Simulation summary

hexagonal silver oxide (No. 164), biaxially strained by +1.5% in the (0001) plane / LAK / volume per atom: 15.9 Å3/atom [lab value: unstrained Ag2O (Pn-3m): volume = 17.98 Å³/atom (diffraction)]